| Compound | Space group | Case | Functional | Remark | Result | experimental value |
|---|---|---|---|---|---|---|
| calcite (calcium carbonate) | - | +3% strain along the [0001] axis, no transverse cell relaxation | GGA-PBEsol | - | direction-averaged hole mass mh (harmonic mean) 2.511 m_e; energy difference ΔE with respect to the unstrained lattice 2.273 meV atom⁻¹; tension-positive uniaxial stress 2.450 GPa | - |
| ordered In₀.₅Sc₀.₅N | No. 115 | - | GGA-PBEsol | - | direction-averaged hole mass mh (harmonic mean) 1.117 m_e; polycrystalline shear modulus in the Voigt-Reuss-Hill approximation 44.19 GPa; Young's modulus (Voigt–Reuss–Hill average) 120.0 GPa; second-order elastic constant C11 232.0 GPa; second-order elastic constant C12 75.98 GPa | - |
| rock-salt calcium selenide | - | pressurized to 6 GPa | revPBE+D3(BJ) | - | direction-averaged hole mass mh (harmonic mean) 0.368 m_e | - |
| zinc-blende ZnO | - | +2% (001) biaxial strain | GGA-PBEsol | - | direction-averaged hole mass mh (harmonic mean) 0.306 m_e; polycrystalline shear modulus in the Voigt-Reuss-Hill approximation 39.26 GPa; Young's modulus (Voigt–Reuss–Hill average) 107.8 GPa; energy difference ΔE with respect to the unstrained lattice 2.386 meV atom⁻¹; mean biaxial stress (tension positive) 1.832 GPa | unstrained ZnO (P63mc): hole mass = 0.59 m_e (overall value), Young's modulus = 123.5 GPa (ceramic, pore-free); unstrained ZnO (wurtzite, P63mc): shear modulus = 45 GPa |
| wurtzite zinc sulfide | No. 186 | - | GGA-PBE | - | direction-averaged hole mass mh (harmonic mean) 0.435 m_e | hole mass = 1.4 m_e (along c, top) |
| wurtzite aluminum nitride | - | -0.5% (101̄0) biaxial strain | GGA-PBEsol | - | direction-averaged hole mass mh (harmonic mean) 0.654 m_e; polycrystalline shear modulus in the Voigt-Reuss-Hill approximation 119.1 GPa; Young's modulus (Voigt–Reuss–Hill average) 299.9 GPa; energy difference ΔE with respect to the unstrained lattice 0.678 meV atom⁻¹; mean biaxial stress (tension positive) -2.005 GPa | unstrained AlN (P63mc): shear modulus = 131 GPa, Young's modulus = 340 GPa (ceramic, 98% AlN) |
| diamond (carbon) | - | +1.6% strain along the [001] axis, no transverse cell relaxation | PBE+D2 | - | direction-averaged hole mass mh (harmonic mean) 0.343 m_e; energy difference ΔE with respect to the unstrained lattice 4.732 meV atom⁻¹; tension-positive uniaxial stress 16.81 GPa | unstrained C (diamond, Fd-3m): hole mass = 1.1 m_e (300 K) |
| rock-salt barium sulfide | - | +2% (001) biaxial strain, out-of-plane dimension fixed | GLLB-SC | - | direction-averaged hole mass mh (harmonic mean) 0.696 m_e | - |
| cubic boron nitride | - | -1% (001) biaxial strain | GLLB-SC | - | direction-averaged hole mass mh (harmonic mean) 0.370 m_e | - |
| rock-salt barium telluride | No. 225 | -1% (110) biaxial strain | mBJ | - | direction-averaged hole mass mh (harmonic mean) 0.470 m_e | - |
| zinc-blende silicon carbide | - | +2% [001] uniaxial strain | GFN1-xTB (tight binding) | doubtful | direction-averaged hole mass mh (harmonic mean) 0.734 m_e | unstrained SiC (3C, F-43m): hole mass = 0.45 m_e |
| Al6 N1 P5 | No. 157 | - | GGA-PBE | - | direction-averaged hole mass mh (harmonic mean) 0.431 m_e; AlN–AlP mixing energy (P63mc endmembers as reference) 78.45 meV atom⁻¹ | - |